Computed values

## wurtzite-stannite copper cadmium germanium sulfide (#31), Hg substituting for Cd, 1-in-4 replacement
DFT (r2SCAN) results
calculated widest gap in the density of states around EF: 0.666 eV
calculated highest occupied to lowest unoccupied eigenvalue gap: 0.666 eV
measured: undoped Cu2CdGeS4 (orthorhombic wurtzite-like, Pmn21): band gap = 2.05 eV (quoted from earlier experiment)

## Ba2ZrTiO6 (#99), Ta substituting for Zr, 1-in-4 replacement
hybrid DFT (HSE06) results
calculated widest gap in the density of states around EF: 3.862 eV
calculated highest occupied to lowest unoccupied eigenvalue gap: 0.000 eV
measured: undoped Ba2ZrTiO6 (alloy, Pm-3m): band gap = 3.3 eV (diffuse reflectance)